Computed values

Q: What does PBE0 give for SrSc2HfO6 in R32?
A: The calculated E_g is 5.2 eV.

When unstrained W0.5Mo0.5S2 (alloy, P63/mmc) is measured, the band gap is 1.4 eV (photoluminescence at ambient conditions).
Task: estimate the PBE0 result for ordered W0.5Mo0.5S2 in P-6m2, hexagonal (+1% [11-20] uniaxial strain).
Answer: calculated E_g 2.0 eV

Q: What does GGA-PBE give for Ruddlesden-Popper Ba2ZrO4?
A: The calculated E_g is 3.1 eV.

Q: What does GGA-PBEsol give for Zr6CoGa2 in P-62m, hexagonal?
A: The calculated E_g is 0.0 eV.

When unstrained Al2O3 (phase not stated) is measured, the band gap is 8.9 eV.
Task: estimate the DFT-LDA result for Al2O3 in R3m (-0.75% biaxial strain in the (0001) plane).
Answer: calculated E_g 4.4 eV

Q: What does GGA-PBEsol give for RuNiCuAl in P4mm (+2% uniaxial strain along [001], other dimensions held)?
A: The calculated E_g is 0.0 eV.

Task: estimate the GGA-PBE result for Ag2In in Pmm2 (-1.2% biaxial strain in the (100) plane).
Answer: calculated E_g 0.0 eV

Measurements on unstrained Ta2O5 (phase not stated) find a band gap of 4.1 eV (approximate value).
Task: estimate the HSE06@PBE result for tantalum pentoxide in Cm, monoclinic ([010]–[001] shear strain: +4.5%).
Answer: calculated E_g 5.0 eV

In the lab, unstrained TiO2 (rutile, P42/mnm) shows a band gap of 3.0 eV.
Q: What does HSEsol give for rutile titanium dioxide (-1.2% [001] uniaxial strain)?
A: The calculated E_g is 3.3 eV.

Task: estimate the SCAN result for Li2InScO4 in P-3m1, trigonal.
Answer: calculated E_g 2.8 eV

Q: What does LAK give for iron(III) tantalate in Cmm2, orthorhombic (remark: not the ground state)?
A: The calculated E_g is 1.4 eV.

Task: estimate the GGA-PBEsol result for PbSi5Ge4C2 in Cm.
Answer: calculated E_g 0.0 eV

Task: estimate the optB88-vdW result for L21 MnNi2Ge (-3% [001] uniaxial strain).
Answer: calculated E_g 0.0 eV

Task: estimate the HSE06@PBE result for In6PtGe2O9 in Fm-3m (+1% biaxial strain in the (001) plane).
Answer: calculated E_g 2.2 eV

Q: What does B3PW91 give for ordered GeTe0.5Se0.5 in Pmc21, orthorhombic?
A: The calculated E_g is 1.2 eV.

Q: What does GGA-PBEsol give for Li5Cl4Br in R-3m?
A: The calculated E_g is 5.1 eV.

Experimentally, C (Fd-3m) has a band gap of 5.5 eV (diamond).
Task: estimate the GW (G0W0 from LDA) result for cubic diamond (carbon).
Answer: calculated E_g 5.6 eV

Q: What does GGA-PBE give for ScRh6C2Se2 in Pm, monoclinic?
A: The calculated E_g is 0.0 eV.

Experiment gives AlP (F-43m) a band gap of 2.45 eV (300 K).
Q: What does PBE0@PBE give for wurtzite aluminum phosphide in P63mc, hexagonal?
A: The calculated E_g is 3.3 eV.

Task: estimate the HSE03 result for ordered Zr0.75Ti0.25S2 in Pmm2, orthorhombic.
Answer: calculated E_g 1.6 eV

Q: What does HSE06@PBE give for Li2TaNbO6 in C2/c?
A: The calculated E_g is 5.8 eV.

Task: estimate the HSE06@PBE result for SnGe2C3 in Cm.
Answer: calculated E_g 2.2 eV

Task: estimate the WC result for zinc chloride in R-3m, rhombohedral.
Answer: calculated E_g 4.1 eV

Task: estimate the HSE result for a freestanding sheet of GeSb2SeTe3 (remark: doubtful: the step to a band edge, which was taken from another method's bands, may not hold here).
Answer: calculated E_g 0.5 eV